DFT results

1. C$_{14}$H$_{8}$S$_{2}$ (space group P2$_{1}$/c): HSE06+D3(BJ) volume 10.8 Å³ per atom [experiment: volume 11.02 Å³/atom (123 K, diffraction)]
2. TaTiNbMo$_{5}$ (space group I4mm): DFT (LDA) (remark: doubtful: it includes the strain energy of another functional's geometry) formation energy -0.13 eV per atom
3. FrCrTe2 (space group R-3m): DFT-PBEsol net magnetic moment 0.75 μB per atom
4. Tl-2212 (Ba$_{2}$CaCu$_{2}$Tl$_{2}$O$_{8}$), ε_[100] = +2.4%, uniaxial: DFT-r2SCAN density of states within about 0.4 eV of the Fermi level 0.139 states/eV per atom, energy relative to the unstrained cell 2.925 meV/atom, uniaxial stress, positive in tension 2.892 GPa
5. CrPt3Te8 (space group C2/m): PBEsol+DMFT calculated band gap 0.00 eV
6. COS (space group R3m), 1.5 GPa: HSE06+D3 lattice constant a 5.907 Å, lattice constant c 5.696 Å, density 1.738 g/cm³, mean distance to the nearest neighbour 1.289 Å, shortest distance from O to its first shell of neighbours 1.161 Å, longest distance from O to its first shell of neighbours 1.161 Å [experiment: COS (F0_2, R3m) at ambient pressure: a = 6.21, c = 5.87 Å (below 135 K)]
7. AuCu3-type PuAl$_{3}$: DFT-PBEsol (remark: not the ground state) volume 18.9 Å³ per atom
8. CdIn8 (space group I4/mmm), at 2 GPa: DFT-r2SCAN lattice constant a 9.951 Å, lattice constant c 4.500 Å, density 7.684 g/cm³, mean distance to the nearest neighbour 3.233 Å, mean distance from the Cd site to its 12 nearest neighbours 3.251 Å
9. MnFeSi$_{2}$ (space group Fm$\bar{3}$m): DFT-PBEsol elastic constant C44 124.0 GPa, Poisson's ratio (Hill average) 0.292, longitudinal speed of sound in a polycrystal 7.932 km/s, transverse speed of sound in a polycrystal 4.301 km/s, elastic Debye temperature 655.0 K
10. Sr$_{4}$Cr$_{2}$C (space group I4$_{1}$/amd): DFT-r2SCAN (remark: not the ground state) net magnetic moment 1.57 μB per atom
11. ZrIrAs (space group P4/nmm): DFT-r2SCAN density of states within about 0.2 eV of the Fermi level 0.562 states/eV per atom
12. GeH3Cl (space group Cmc21), at 1 GPa: HSE06+D3 calculated band gap 6.04 eV
13. Nb$_{2}$RhCo$_{3}$ (space group R$\bar{3}$m): MACE-MPA-0 (machine-learned potential) lowest optical phonon at the zone centre (negative if imaginary) 18.54 cm⁻¹
14. Sr$_{4}$CuO$_{5}$ (space group I4/m): DFT-PBEsol volume 15.3 Å³ per atom
15. Y$_{3}$NiZn$_{2}$Al$_{3}$ (space group P$\bar{6}$2m), ε_[0001] = -2%, uniaxial: vdW-DF2 volume 20.6 Å³ per atom
16. CBrN (space group I4mm): optB88-vdW formation energy 0.35 eV per atom [experiment: CBrN (Pmmn): formation enthalpy 33.58 kcal/mol (298 K)]
17. Ba$_{2}$FeTaO$_{6}$ (space group P4/mmm), +1.6% (001) biaxial strain, out-of-plane dimension fixed: GAM (remark: not the ground state) density of states within about 0.2 eV of the Fermi level 0.180 states/eV per atom, spin polarisation near the Fermi level -71.88 %, largest spin moment on one atom 3.873 μB, energy relative to the unstrained cell 6.680 meV/atom, mean in-plane stress, positive in tension 5.061 GPa
18. PtCo$_{3}$Ni (space group R3m): DFT-PBEsol formation energy 0.05 eV per atom
19. RhCo6 (space group C2/m): DFT-PBEsol formation energy 0.05 eV per atom
20. Al$_{3}$Sb$_{2}$As (space group Cmcm), ε_[001] = -2.4%, uniaxial: DFT-PBEsol volume 21.3 Å³ per atom
21. H4NiO2I2 (space group Pmna), at 2.5 GPa: r²SCAN+rVV10 calculated band gap 0.84 eV
22. TaRbCs2S2Se2 (space group Ccc2, No. 37): DFT-r2SCAN mean electron effective mass 1.04 electron masses
23. Ba2SrTi3O9 (space group Amm2): DFT-PBEsol longest distance from Ba to its first shell of neighbours 2.891 Å
24. Mo4IrRhCu2 (space group P4/mmm), -4.5% biaxial strain in the (001) plane: DFT-HSE06 energy relative to the unstrained cell 94.00 meV/atom, mean in-plane stress, positive in tension -26.53 GPa